According to r2SCAN+rVV10, PdGeS3 [C2/m, #12] has an elastic constant C46 of 1.6 GPa.

At the r2SCAN shifted to the HSE06 gap level, Cu3YPbBa2O7 [Cm, #8] shows a calculated absorption onset energy minus bandgap of 0.99 eV, an E_onset (direct absorption, α = 10/μm) of 3.24 eV, a linear absorption coefficient (direct transitions, 589 nm) of 0.00 per μm and an ideal solar cell efficiency for a 0.5 μm thick absorber with direct absorption only of 5.0 %.

According to r2SCAN meta-GGA, InAu4Sb [Cm, #8] has an imaginary part of the interband dielectric function at 0.5 eV of 51, an imaginary part of the interband dielectric function at 0.75 eV of 40, an imaginary part of the interband dielectric function at 1 eV of 45, an imaginary part of the interband dielectric function at 1.25 eV of 55, an imaginary part of the interband dielectric function at 1.5 eV of 37 and an imaginary part of the interband dielectric function at 2 eV of 20.

According to r2SCAN meta-GGA, CsSbClF3 [I-42m, #121] has a number of 3p electrons per chlorine atom in filled states of 5.6, a centre of gravity of the occupied Cl 3p states with respect to the top of the valence band of -1.52 eV, a number of 2p electrons per fluorine atom in filled states of 5.6 and a centre of gravity of the occupied F 2p states with respect to the top of the valence band of -3.98 eV.

At the r2SCAN meta-GGA level, SnCu2Pt8 [C2/m, #12] shows an unscreened Drude ħω_p of 3.39 eV, a minimum Drude plasma frequency over polarization directions of 3.23 eV, a plasmonic quality factor −ε1/ε2 at 633 nm of 0.52, an opaque-surface solar absorptance α_sol of 32 %, a VLT (10 nm film) of 19 % and an energy width ΔE of the hyperbolic window of 0.00 eV.

At the r2SCAN meta-GGA level, Cu10Si3 [P63/m] shows a number of 3d electrons per copper atom in filled states of 9.8, a DOS-weighted average of E − EF over occupied Cu 3d states of -3.68 eV, a number of 3p electrons per silicon atom in filled states of 3.5 and a DOS-weighted average of E − EF over occupied Si 3p states of -4.46 eV.

At the r2SCAN+U shifted to the HSE06 gap level, UCrAcO6 [P-31c, #163] shows an E_onset (direct absorption, α = 1/μm) of 3.41 eV, a calculated absorption onset energy minus bandgap of 0.25 eV, an E_onset (direct absorption, α = 10/μm) of 4.08 eV, a linear absorption coefficient (direct transitions, 589 nm) of 0.00 per μm and an ideal solar cell efficiency for a 0.5 μm thick absorber with direct absorption only of 1.5 %.

According to r2SCAN meta-GGA, RuAg3F7 [Cm, #8] has an electron density-of-states effective mass of 5.3 m₀, an electron effective density of states (Nc) at 300 K of 3.1e+20 per cm³, a gap to the next-higher conduction band of 1.16 eV, a hole mass of 5.2 m₀, a valence-band density-of-states effective mass of 7.9 m₀ and an effective density of states in the valence band at 300 K of 5.6e+20 per cm³.

According to r2SCAN+U, Cu2BiNaO4 [P4/nmm, #129] has a shortest Cu–O distance of 1.95 angstrom, a shortest Bi–O distance of 2.17 angstrom and a shortest Na–O distance of 2.28 angstrom.

At the r2SCAN+U+rVV10 level, KNiFe2Cl8 [C2/m] shows a Ni-3d N(EF) per eV per Ni atom of 0.030, a Fe-3d N(EF) per eV per Fe atom of 2.82 and a Cl-3p N(EF) per eV per Cl atom of 0.20.

According to r2SCAN+U, Yb2Co(SO4)2(TeO3)2 [P-1] has a principal component of the electric field gradient at the sulfur site of 0.71 ×10²¹ V/m², an EFG asymmetry parameter η at the S site of 0.80, a S quadrupolar coupling magnitude of 1.20 MHz and a highest NQR transition frequency for S of 0.659 MHz.

According to r2SCAN meta-GGA, Pd6Y5 [Cmmm, #65] has an imaginary part of the interband dielectric function at 3 eV of 12 and an imaginary part of the interband dielectric function at 5 eV of 6.0.

According to r2SCAN+U, VHfCa2O6 [C2/m, #12] has a heat of formation of -3.30 eV per atom.

At the r2SCAN meta-GGA level, VLiTe3O12 [P2, #3] shows a heat of formation of -1.35 eV per atom.

According to r2SCAN shifted to the HSE06 gap + SOC, BiSr2Br [R-3m, #166] has a long-wavelength limit of the optical refractive index n∞ of 2.67, an electronic contribution to the dielectric constant of 7.14, a n at 589 nm of 2.72, a birefringence Δn at long wavelengths of 0.039, a birefringence value (Δn) at λ = 589 nm of 0.476 and an E_onset (direct absorption, α = 1/μm) of 0.95 eV.

According to r2SCAN+rVV10, Cd2YbSb2 [P-3m1, #164] has a shortest Cd–Sb distance of 2.87 angstrom and a shortest Yb–Sb distance of 3.19 angstrom.

At the r2SCAN+rVV10 level, InLiK2P2 [Ibam, #72] shows an atomic volume of 24.8 A^3/atom.

At the HSE06 hybrid DFT level, La4GeTe3 [I4/mmm] shows a calculated electronic band gap Eg with SOC included of 0.00 eV.

According to r2SCAN meta-GGA, In5HfY4 [P4/mmm, #123] has a Bader partial charge averaged over Y sites of 1.40 e, a Bader partial charge averaged over Hf sites of 0.82 e and a Bader partial charge averaged over In sites of -1.28 e.

At the r2SCAN meta-GGA level, Na15Pb4 [I-43d] shows an atomic volume of 30.3 A^3/atom. In experiments on it, the volume is 30.89 Å³/atom (diffraction).

At the r2SCAN meta-GGA level, Al4InAg15 [P4/mmm, #123] shows a Drude plasma frequency of 7.77 eV, an rms electron group velocity at EF of 11.9 ×10⁵ m/s, a ρλ of 10.0 ×10⁻¹⁶ Ω m², a minimum plasma energy ħω_p of 7.50 eV, a ħω_p (max) of 7.91 eV and a figure of merit ρλ along the optimal transport axis of 9.68 ×10⁻¹⁶ Ω m².

At the HSE06 hybrid DFT level, Li4GeS4 [Pnma] shows a calculated smallest direct band-gap energy Eg,dir of 3.72 eV and a calculated electronic band gap Eg with SOC included of 3.64 eV. In experiments on it, the band gap is 4.13 eV (orthorhombic).

At the r2SCAN+rVV10 level, C4H10Cl2N6O4Zn [P21/c, #14] shows a Cl quadrupolar coupling magnitude of 6.41 MHz and a highest NQR transition frequency for Cl of 3.34 MHz.

According to r2SCAN meta-GGA, Sc6GeAs3S2 [C2/m, #12] has an atomic volume of 19.7 A^3/atom.